Calculated properties

With HSE06, we obtain for Nb6MnAl (Pm-3) a Poisson's ratio from the Hill-averaged bulk and shear moduli of 0.369, a vL (polycrystal) of 5.775 km/s, a S-wave velocity of the polycrystalline material of 2.630 km/s and a Debye temperature ΘD from the average sound velocity of 346.3 K.
With HSEsol+SOC, we obtain for Cd₃MgO (Pm-3m) a Poisson's ratio from the Hill-averaged bulk and shear moduli of 0.447.
Calculations on perovskite-type LaRh₃B with WC yield a Poisson's ratio from the Hill-averaged bulk and shear moduli of 0.328, a vL (polycrystal) of 5.285 km/s, a S-wave velocity of the polycrystalline material of 2.674 km/s and a Debye temperature ΘD from the average sound velocity of 360.1 K.
Calculations on PtCo2Pd (P3m1) with PBEsol yield a Poisson's ratio from the Hill-averaged bulk and shear moduli of 0.321, a vL (polycrystal) of 5.198 km/s, a S-wave velocity of the polycrystalline material of 2.666 km/s and a Debye temperature ΘD from the average sound velocity of 379.1 K.
With HSE06, we obtain for LiVPtZn (F-43m) a Poisson's ratio from the Hill-averaged bulk and shear moduli of 0.300, a vL (polycrystal) of 5.025 km/s, a S-wave velocity of the polycrystalline material of 2.687 km/s and a Debye temperature ΘD from the average sound velocity of 377.4 K.
With r2SCAN, we obtain for B3 magnesium selenide a Poisson's ratio from the Hill-averaged bulk and shear moduli of 0.335, a vL (polycrystal) of 4.690 km/s, a S-wave velocity of the polycrystalline material of 2.338 km/s and a Debye temperature ΘD from the average sound velocity of 263.1 K.
With r2SCAN, we obtain for Sr₂UZnO₆ (Fm-3m) a Poisson's ratio from the Hill-averaged bulk and shear moduli of 0.327, a vL (polycrystal) of 5.387 km/s, a S-wave velocity of the polycrystalline material of 2.733 km/s and a Debye temperature ΘD from the average sound velocity of 378.3 K.
With optPBE-vdW, we obtain for TiPd₇ (Fm-3m) (under 3 GPa) a Poisson's ratio from the Hill-averaged bulk and shear moduli of 0.345, a vL (polycrystal) of 4.968 km/s, a S-wave velocity of the polycrystalline material of 2.418 km/s and a Debye temperature ΘD from the average sound velocity of 327.0 K.
With PBEsol, we obtain for WPd₁₂ (Im-3) a Poisson's ratio from the Hill-averaged bulk and shear moduli of 0.363, a vL (polycrystal) of 4.683 km/s, a S-wave velocity of the polycrystalline material of 2.173 km/s and a Debye temperature ΘD from the average sound velocity of 294.6 K.
With r2SCAN, we obtain for Rb₂NbCl₆ (Fm-3m) (in the Rb₂NbBr₆ lattice) a Poisson's ratio from the Hill-averaged bulk and shear moduli of 0.179, a vL (polycrystal) of 1.707 km/s, a S-wave velocity of the polycrystalline material of 1.067 km/s and a Debye temperature ΘD from the average sound velocity of 109.0 K.
Calculations on Li₂MoSe₄ (Fd-3m) with PBEsol yield a Poisson's ratio from the Hill-averaged bulk and shear moduli of 0.310, a vL (polycrystal) of 3.351 km/s, a S-wave velocity of the polycrystalline material of 1.759 km/s, a Debye temperature ΘD from the average sound velocity of 207.6 K and a hole effective mass (harmonic mean over directions) of 0.326 mₑ.
Calculations on MgAu₂Al (Fm-3m) with PBEsol yield a Poisson's ratio from the Hill-averaged bulk and shear moduli of 0.379, a vL (polycrystal) of 3.745 km/s, a S-wave velocity of the polycrystalline material of 1.654 km/s and a Debye temperature ΘD from the average sound velocity of 218.0 K.
With PBEsol, we obtain for LiRu₃C (Pm-3m) (in the LiFe₃C lattice) a Poisson's ratio from the Hill-averaged bulk and shear moduli of 0.334, a vL (polycrystal) of 8.493 km/s, a S-wave velocity of the polycrystalline material of 4.236 km/s and a Debye temperature ΘD from the average sound velocity of 648.0 K.
Calculations on WIrCu₄ (F-43m) with PBEsol yield a Poisson's ratio from the Hill-averaged bulk and shear moduli of 0.315, a vL (polycrystal) of 5.245 km/s, a S-wave velocity of the polycrystalline material of 2.725 km/s and a Debye temperature ΘD from the average sound velocity of 395.1 K.
With PBEsol, we obtain for PdP₂ (palladium diphosphide) (Pa-3) a Poisson's ratio from the Hill-averaged bulk and shear moduli of 0.255, a vL (polycrystal) of 6.902 km/s, a S-wave velocity of the polycrystalline material of 3.958 km/s and a Debye temperature ΘD from the average sound velocity of 526.4 K.
With PBEsol, we obtain for MgSnBr6 (R-3) (remark: doubtful: two programs disagree under PBEsol) a Poisson's ratio from the Hill-averaged bulk and shear moduli of 0.245.
With r2SCAN, we obtain for CdHg3S4 (P-43m) (on the lattice of MgHg3S4) a Poisson's ratio from the Hill-averaged bulk and shear moduli of 0.407, a vL (polycrystal) of 3.504 km/s, a S-wave velocity of the polycrystalline material of 1.387 km/s and a Debye temperature ΘD from the average sound velocity of 159.7 K.
Calculations on LiSbF₆ (lithium antimony hexafluoride) (Fm-3m) with PBEsol yield a Poisson's ratio from the Hill-averaged bulk and shear moduli of 0.284, a vL (polycrystal) of 4.037 km/s, a S-wave velocity of the polycrystalline material of 2.218 km/s and a Debye temperature ΘD from the average sound velocity of 297.7 K.
With PBEsol, we obtain for Mn₂NiPd (P4/nmm) (remark: not the ground state) a Poisson's ratio from the Hill-averaged bulk and shear moduli of 0.314, a vL (polycrystal) of 5.536 km/s, a S-wave velocity of the polycrystalline material of 2.881 km/s and a Debye temperature ΘD from the average sound velocity of 413.1 K.
Calculations on CaInCl₆ (Fm-3m) with LDA yield a Poisson's ratio from the Hill-averaged bulk and shear moduli of 0.385.
With HSE06+D3, we obtain for SiF₄ (silicon(IV) fluoride) (I-43m) a Poisson's ratio from the Hill-averaged bulk and shear moduli of 0.305.
With PBEsol, we obtain for HfZn7 (Fm-3m) a Poisson's ratio from the Hill-averaged bulk and shear moduli of 0.362, a vL (polycrystal) of 3.922 km/s, a S-wave velocity of the polycrystalline material of 1.825 km/s and a Debye temperature ΘD from the average sound velocity of 245.9 K.
Calculations on NbW₂ (Fd-3m) (in the ZrW₂ lattice) with PBEsol yield a Poisson's ratio from the Hill-averaged bulk and shear moduli of 0.349, a vL (polycrystal) of 4.599 km/s, a S-wave velocity of the polycrystalline material of 2.214 km/s and a Debye temperature ΘD from the average sound velocity of 281.9 K.
With PBEsol, we obtain for C15 ZrMo₂ (Fd-3m) a Poisson's ratio from the Hill-averaged bulk and shear moduli of 0.365, a vL (polycrystal) of 5.671 km/s, a S-wave velocity of the polycrystalline material of 2.611 km/s and a Debye temperature ΘD from the average sound velocity of 335.2 K. In the lab, it shows a longitudinal speed of sound of 5.733 km/s (polycrystal, 99.3% dense, ultrasonic) and a transverse speed of sound of 2762 m/s (C15 Laves, polycrystal, sample with 5% Mo, 0.7% porosity, ultrasonic pulse-echo).